{"compound": "CsHf(OH)5", "space_group": "Cm", "method": "DFT (r2SCAN)", "volume [Å³ per atom]": 11.3}
{"compound": "CuBr2Cl5", "space_group": "P2/c, no. 13", "method": "r²SCAN+rVV10", "volume [Å³ per atom]": 25.7}
{"compound": "LiSr3TaO6", "space_group": "R-3c", "method": "DFT (r2SCAN)", "volume [Å³ per atom]": 14.1}
{"compound": "NbS", "space_group": "P-6m2", "experiment": "NbS (P63/mmc): volume 15.42 Å³/atom (diffraction)", "method": "DFT (r2SCAN)", "volume [Å³ per atom]": 15.6}
{"compound": "YbAg2Si2", "space_group": "I4/mmm", "method": "DFT (r2SCAN)", "volume [Å³ per atom]": 18.5}
{"compound": "YAcSe3", "space_group": "Pnma, no. 62", "method": "DFT (r2SCAN)", "volume [Å³ per atom]": 29.8}
{"compound": "RbNa2Au3Bi2", "space_group": "R-3m, no. 166", "method": "r²SCAN+rVV10", "volume [Å³ per atom]": 27.5}
{"compound": "InSbS2", "space_group": "Pc, no. 7", "method": "DFT (r2SCAN)", "volume [Å³ per atom]": 27.9}